DFT results

KCeSiSe4 (space group P21) was studied in r²SCAN+rVV10, where its cell volume per atom equals 28.5 Å3/atom. PrH2I (space group R-3m) was studied in r²SCAN+rVV10, where its cell volume per atom equals 19.9 Å3/atom. Within r²SCAN+rVV10, Fr2AuAsCl6 (space group Fm-3m) is found to have a cell volume per atom of 28.0 Å3/atom. Within r²SCAN+rVV10, Tl2BrCl (space group P4/mmm) is found to have a cell volume per atom of 34.2 Å3/atom. Within r2SCAN, lanthanum rhodium indium silicide (La2Rh5InSi2) (space group P4/mbm) is found to have a cell volume per atom of 17.9 Å3/atom. intermetallic Ir4Zn3Ga (space group I4/mmm) was studied in r2SCAN, where its cell volume per atom equals 13.6 Å3/atom. Within r2SCAN, sodium cobalt niobium selenide (NaCoNbSe3) (space group P21/m) is found to have a cell volume per atom of 20.9 Å3/atom. yttrium aluminum selenide (Y3AlSe6) (space group Cmc21) was studied in r²SCAN+rVV10, where its cell volume per atom equals 25.8 Å3/atom. radium bismuth bromide (Ra6BiBr8) (space group R-3) was studied in r²SCAN+rVV10, where its cell volume per atom equals 43.0 Å3/atom. Ba2IrZn3Sn4 (space group P-4m2) was studied in r2SCAN, where its cell volume per atom equals 25.0 Å3/atom. Within r²SCAN+rVV10, Tl2ScGaI6 (space group R3) is found to have a cell volume per atom of 39.9 Å3/atom. Within r²SCAN+rVV10, SrAgBiCl6 (space group P-31c) is found to have a cell volume per atom of 28.2 Å3/atom. Within r²SCAN+rVV10, CsYCoSe3 (space group Cmcm) is found to have a cell volume per atom of 29.2 Å3/atom. hafnium titanium gold carbide (Hf2TiAuC) (space group P4/mmm) was studied in r2SCAN, where its cell volume per atom equals 16.5 Å3/atom. Within r2SCAN, CuAsO2 (space group C2) is found to have a cell volume per atom of 14.7 Å3/atom. Within r²SCAN+rVV10, MgBi2 (space group Cmcm) is found to have a cell volume per atom of 27.9 Å3/atom. Within r²SCAN+U, calcium tantalum vanadium oxide (Ca2TaVO6) (space group P-1) is found to have a cell volume per atom of 11.7 Å3/atom. Within r2SCAN, francium rhodium fluoride (FrRhF6) (space group R-3) is found to have a cell volume per atom of 18.2 Å3/atom. Within r2SCAN, YBe3As3 (space group R-3) is found to have a cell volume per atom of 17.9 Å3/atom. Nb6GaC4 (space group Cmcm) was studied in r2SCAN, where its cell volume per atom equals 13.0 Å3/atom. Within r²SCAN+rVV10, C14H13N3O3S (space group P21) is found to have a cell volume per atom of 9.6 Å3/atom. Within r2SCAN, B2 NiZn is found to have a cell volume per atom of 11.6 Å3/atom. Experimentally, NiZn (Pm-3m) has a volume of 12.30 Å³/atom (diffraction). Within r2SCAN, intermetallic BaPd3Au9 (space group C2/m) is found to have a cell volume per atom of 19.0 Å3/atom. Within r2SCAN, intermetallic Hf6CrRu5 (space group Immm) is found to have a cell volume per atom of 16.9 Å3/atom.